| Crystal | Symmetry | Case | Theory | Result | experiment |
|---|---|---|---|---|---|
| CdV₂Se₄ (cadmium vanadium selenide) | Fd-3m, No. 227 | - | HSEsol | maximum atom-resolved spin moment 1.984 μB | - |
| MnBi₂Te₄ (manganese bismuth telluride) | R-3m, No. 166 | -3% strain applied along the [11-20] axis | DFT (LDA) | maximum atom-resolved spin moment 4.160 μB; ΔE vs. the undeformed cell 5.008 meV/atom; longitudinal stress in uniaxial tension (+) or compression (−) -1.800 GPa | unstrained MnBi2Te4 (R-3m): ordered moment 4.04 μB (for Mn, 10 K, neutron powder diffraction) |
| Pb₂NiVO₆ (lead nickel vanadium oxide) | C2/m, No. 12 | - | DFT (r2SCAN) | maximum atom-resolved spin moment 1.660 μB | - |
| MnBi₂Se₄ (manganese bismuth selenide) | - | sheet | DFT-PBE | maximum atom-resolved spin moment 4.288 μB | - |
| Li₇VO₆ (lithium vanadium oxide) | R3, No. 146 | - | DFT (r2SCAN) | maximum atom-resolved spin moment 0.000 μB | - |
| Ni3TeO6 | R3 | - | LAK | maximum atom-resolved spin moment 1.678 μB | ordered moment 2.03 μB (for Ni, neutron powder diffraction) |
| CaMn3Co4O12 | Im-3 | - | DFT (r2SCAN) | maximum atom-resolved spin moment 3.810 μB | - |
| TiReS₃Se | P3m1, No. 156 | -3% biaxial strain parallel to (0001) | DFT (LDA) | maximum atom-resolved spin moment 0.001 μB | - |
| galaxite (manganese(II) aluminate) | - | - | DFT-PBEsol | maximum atom-resolved spin moment 3.817 μB | ordered moment 3.91 μB (cubic, for Mn, 4.2 K) |
| Ru2FeSn | Fm-3m | - | DFT-PBE | maximum atom-resolved spin moment 3.107 μB; direction-averaged Drude plasma frequency 4.287 eV; product of resistivity and electron mean free path, averaged over directions 14.27 10⁻¹⁶ Ω m² | ordered moment 3.16 μB (for Fe, 15 K, neutron powder diffraction) |
| GdIrRh₂Ge₂ (gadolinium iridium rhodium germanide) | Imma, No. 74 | - | PBE+U | maximum atom-resolved spin moment 6.910 μB | - |
| K₂MnCrF₇ (potassium manganese chromium fluoride) | Imma, No. 74 | - | PBE+U | maximum atom-resolved spin moment 4.670 μB | - |